{"formula": "CrSe", "sg": "P6_3/mmc", "xc": "MS0", "DOS within ~0.2 eV of EF [states/eV per atom]": 0.367, "spin polarisation in the vicinity of the Fermi level [%]": 93.84, "max. atomic spin moment ms [μ_B]": 3.860, "experimental value": "ordered moment 2.9 μB (powder, for Cr, in the basal plane, neutron diffraction)"}
{"formula": "ScMn2Al5", "sg": "I4/mmm", "xc": "PET-OMat-S (machine-learned potential)", "heat of formation [eV atom⁻¹]": -0.4}
{"formula": "NdHI2", "sg": "R3m", "xc": "HSE06+D3(BJ)", "remark": "not the ground state", "magnetic moment [μ_B/atom]": 0.8}
{"formula": "MgSc2HfO6", "sg": "R-3", "xc": "GGA-PBEsol", "hole effective mass mh* harmonically averaged over directions [m_e]": 2.900, "VRH shear modulus G [GPa]": 73.65, "VRH Young's modulus [GPa]": 184.7, "C11 [GPa]": 347.8, "C12 [GPa]": 121.7}
{"formula": "Pt7In3", "sg": "C2/m", "xc": "mBEEF", "DOS within ~0.2 eV of EF [states/eV per atom]": 0.557}
{"formula": "KClF6", "sg": "R-3m", "case": "+1.6% biaxial strain in the (11-20) plane, other dimensions held", "xc": "HSE06+BSE", "binding energy of the first direct exciton [eV]": 2.875, "lowest optically allowed excitonic transition energy [eV]": 2.439}
{"formula": "C2H6Se6", "sg": "P2_1/c", "xc": "r2SCAN+D3(BJ)-ATM", "average volume per atom [A^3/atom]": 19}
{"formula": "Ta3NbO10", "sg": "Cm", "case": "+1.6% biaxial strain in the (001) plane", "xc": "vdW-DF-cx", "remark": "doubtful", "hole effective mass mh* harmonically averaged over directions [m_e]": 2.209}
{"formula": "Mg2SnS4", "sg": "P-3m1", "xc": "HSE06 hybrid DFT", "remark": "doubtful: it includes the strain energy of another functional's geometry", "heat of formation [eV atom⁻¹]": -1.1}
{"formula": "Föppl-structure LiO", "case": "+0.75% uniaxial strain along [1-100]", "xc": "HSE06 hybrid DFT", "me* [m_e]": 0.84}
{"formula": "Sc3CoPt2", "sg": "P4/mmm", "case": "+1.5% biaxial strain in the (001) plane", "xc": "DFT-LDA", "remark": "doubtful", "magnetic moment [μ_B/atom]": 0.0}
{"formula": "HfTaSe4", "sg": "P-3m1", "case": "on the lattice of TaPtSe4", "xc": "DFT-LDA", "DOS within ~0.2 eV of EF [states/eV per atom]": 0.432}